Simulation summary

Formula, Space group, Method, Atomic volume [Å^3/atom], experiment
LiDyS2, P-3m1, r2SCAN+rVV10, 20, -
NaCu4As2, P-3m1, r2SCAN, 17, -
LaRhAgSn2, P4/nmm, r2SCAN, 23, -
Rb2U2O7, C2/m, r2SCAN, 19, Rb2U2O7 (P21/c): volume 17.53 Å³/atom (diffraction)
CrS, I4/m, r2SCAN+rVV10, 17, CrS (P63/mmc): volume 14.81 Å³/atom (diffraction)
Li2OsO4, I41md, r2SCAN, 9, -
α-BiB3O6, -, PBE, 12, volume 11.13 Å³/atom (diffraction)
Ca2RhNbO6, P21/c, r2SCAN, 12, -
ScZrGe3, Pmmn, r2SCAN, 19, -
Ca2MnCuSi2, P4/nmm, r2SCAN, 20, -
LiCuFe2S4, Fmm2, r2SCAN, 20, -
Cs2NiO3, Cmcm, r2SCAN+U, 21, -